Ba₂NiPtGe₆ in Amm2 by PBEsol → volume 20.4 Å³/atom
EuCo₂Si₂ in I4/mmm by SevenNet-l3i5 (machine-learned potential) → volume 15.5 Å³/atom
NiCo₃B₂ in Fmm2 by PBEsol → volume 8.4 Å³/atom
lithium metatitanate in C2/c by vdW-DF-cx → volume 8.7 Å³/atom
Sc₃UCo₆Ge₂ in P3m1 by r2SCAN → volume 13.9 Å³/atom
Au₂Ag₁₂In₅ in C2/m by PBEsol → volume 18.5 Å³/atom
TbRh₂Ge₂ in I4/mmm by PBEsol → volume 17.1 Å³/atom [measured: volume = 17.43 Å³/atom (diffraction)]
RuPdP in F4̄3m by r2SCAN → volume 14.3 Å³/atom